First-principles data

HSEsol run on NaCl-type sodium bromide finished: theoretical lowest direct bandgap = 5.298 eV; vs experimental value: band gap 7.1 eV